{"formula": "D019 Mn₃Ge", "xc": "HSE06", "calculated bandgap [eV]": 0.00, "measured": "Mn3Ge (phase not stated): band gap 0 eV (a metal, no gap)"}
{"formula": "orthorhombic Pd2 Sc1", "sg": "Fddd", "xc": "HSE06", "calculated bandgap [eV]": 0.00}
{"formula": "tetragonal Cs2 F4 Sr1", "sg": "I4/mmm", "case": "+1% biaxial strain in the (001) plane", "xc": "r2SCAN+rVV10+SOC", "atomic volume [Å^3/atom]": 23.7}
{"formula": "tetragonal Co1 Ta2", "sg": "I4/mcm", "case": "-3% biaxial strain in the (001) plane", "xc": "PET-OMAD-S (machine-learned potential)", "min. optical phonon freq. at Γ (imag. as negative) [cm-1]": 101.3}
{"formula": "delta′-niobium nitride", "sg": "P6₃/mmc", "case": "+0.5% biaxial strain in the (11-20) plane", "xc": "PBEsol", "min. optical phonon freq. at Γ (imag. as negative) [cm-1]": 173.9}
{"formula": "Sn2GePb5", "sg": "P3m1", "xc": "PBEsol", "bulk modulus [GPa]": 35}
{"formula": "tetragonal aluminum thiophosphate", "sg": "I-4", "xc": "PET-OMat-S (machine-learned potential)", "E_f [eV atom⁻¹]": -0.58}
{"formula": "tetragonal Hf2 Pd1 Ru1", "sg": "P4/mmm", "xc": "PET-OMat-S (machine-learned potential)", "min. optical phonon freq. at Γ (imag. as negative) [cm-1]": 79.67}
{"formula": "Ba2CaCl6", "sg": "P-62m", "case": "on the lattice of Ba2SrCl6", "xc": "PBE0-1/3+SOC", "calculated lowest direct band-gap energy E_dir [eV]": 6.968}
{"formula": "tetragonal Hf3 Pd1 Ru2", "sg": "P4/mmm", "xc": "HISS+SOC", "density of electronic states g(E) within roughly 0.2 eV on either side of the Fermi level [states/eV per atom]": 0.445}
{"formula": "chalcopyrite copper aluminum ditelluride", "xc": "HSE06", "calculated bandgap [eV]": 2.23, "measured": "band gap 2.06 eV (chalcopyrite, 300 K)"}
{"formula": "rhombohedral Al1 As2 B1", "sg": "R3m", "xc": "PBEsol", "atomic volume [Å^3/atom]": 18.1}
{"formula": "tetragonal Be1 Mg1 N2 Sr1", "sg": "I4mm", "xc": "MACE-MPA-0 (machine-learned potential)", "remark": "without LO-TO splitting", "highest Γ-point phonon frequency [cm-1]": 1283}
{"formula": "tetragonal As1 Cu3 Te4", "sg": "I-42m", "xc": "r2SCAN", "density of electronic states g(E) within roughly 0.2 eV on either side of the Fermi level [states/eV per atom]": 0.325}
{"formula": "rock-salt CaO", "sg": "Fm-3m", "case": "+4.5% shear strain between [110] and [001]", "xc": "PBEsol", "remark": "without LO-TO splitting", "highest Γ-point phonon frequency [cm-1]": 275, "measured": "unstrained CaO (Fm-3m): highest zone-centre phonon 311 cm⁻¹"}
{"formula": "tetragonal Cs1 In1 Se2", "sg": "I-4m2", "xc": "HSE06", "atomic volume [Å^3/atom]": 33.4}
{"formula": "tetragonal Ag1 Y4 Zn1", "sg": "P4/mmm", "xc": "LDA", "E_f [eV atom⁻¹]": -0.21}
{"formula": "monoclinic Hf1 S5 Se1 Sn2", "sg": "Cm", "case": "-1.5% uniaxial strain along [001]", "xc": "PET-MAD-S 1.6+D3(BJ) (machine-learned potential)", "strain energy per atom [meV/atom]": 0.575, "uniaxial stress σ (positive in tension) [GPa]": -0.550}
{"formula": "tetragonal Ge2 Sn1", "sg": "I4₁/amd", "xc": "HSE06", "calculated bandgap [eV]": 0.00}
{"formula": "Ti2Sn", "sg": "I4/mmm", "xc": "r2SCAN", "remark": "without LO-TO splitting", "highest Γ-point phonon frequency [cm-1]": 268}
{"formula": "orthorhombic titanium orthosilicate", "sg": "Pnc2", "xc": "r2SCAN-L", "average electron effective mass [m0]": 2.50}
{"formula": "tetragonal Sn3 Zn1", "sg": "I4/mmm", "xc": "HSE06", "remark": "doubtful: it relaxed to a cell whose proportions differ from the given one's by over 8%", "density of electronic states g(E) within roughly 0.2 eV on either side of the Fermi level [states/eV per atom]": 0.384, "average Fermi velocity [10⁵ m/s]": 13.82}
{"formula": "rhombohedral Cu3 Se3 Te1 V1", "sg": "R3m", "xc": "r2SCAN", "directionally averaged hole effective mass (harmonic mean) [m0]": 0.520}
{"formula": "triclinic As3 Ge1 Hg2 P1 Sn1", "sg": "P1", "xc": "PBEsol", "atomic volume [Å^3/atom]": 25.8}
{"formula": "monoclinic Cd1 Cu1 Ga1 S3", "sg": "Cm", "xc": "LDA", "atomic volume [Å^3/atom]": 19.9}
{"formula": "tetragonal Au2 Cd2 La1", "sg": "I4/mmm", "xc": "WC", "E_f [eV atom⁻¹]": -0.51}
{"formula": "triclinic Al1 Ga3 In2 N6", "sg": "P1", "xc": "MACE-MPA-0 (machine-learned potential)", "min. optical phonon freq. at Γ (imag. as negative) [cm-1]": 100.1}
{"formula": "monoclinic K2 Rb1 S6 Sc3", "sg": "Cm", "xc": "r2SCAN", "remark": "without LO-TO splitting", "highest Γ-point phonon frequency [cm-1]": 338}
{"formula": "MgPb2SnS4", "sg": "P2/m", "case": "+1.2% uniaxial strain along [100]", "xc": "PET-OMat-S (machine-learned potential)", "remark": "without LO-TO splitting", "highest Γ-point phonon frequency [cm-1]": 240}
{"formula": "orthorhombic Co3 Ga1 Hf3 In2 Ni3", "sg": "Imm2", "xc": "r2SCAN", "calculated bandgap [eV]": 0.00}
{"formula": "rhombohedral potassium niobate", "case": "+2% biaxial strain in the (11-20) plane", "xc": "PET-OMat-S (machine-learned potential)", "strain energy per atom [meV/atom]": 6.203, "⟨σ_∥⟩ (tension positive) [GPa]": 3.449}
{"formula": "tetragonal Mg1 Rh3 V2", "sg": "P4/mmm", "xc": "optB88-vdW", "density of electronic states g(E) within roughly 0.2 eV on either side of the Fermi level [states/eV per atom]": 1.188}